Computed values

1. molybdenum monoarsenide (MoAs) (space group I4_1md), +0.5% biaxial strain in the (001) plane: GGA-PBEsol average volume per atom 16.0 A^3/atom
2. PdHfSi (space group Pnma): GGA-PBE lattice parameter along the a axis 6.601 Å, b 3.894 Å, c 7.610 Å, volumetric mass density 10.63 g/cc, mean nearest-neighbor separation 2.578 Å, shortest Pd nearest-neighbour distance 2.495 Å; vs expt.: a = 6.57, b = 3.874, c = 7.565 Å (diffraction, on the paper's own axes)
3. α-titanium nitride bromide (space group Pmmn), +1.5% biaxial strain in the (001) plane: DFT-LDA minimum optical phonon frequency ω_min at the Γ point (imaginary modes negative) 76.41 1/cm
4. TaNb2C3 (space group I4/mmm): PET-OMAD-S (machine-learned potential) minimum optical phonon frequency ω_min at the Γ point (imaginary modes negative) 112.2 1/cm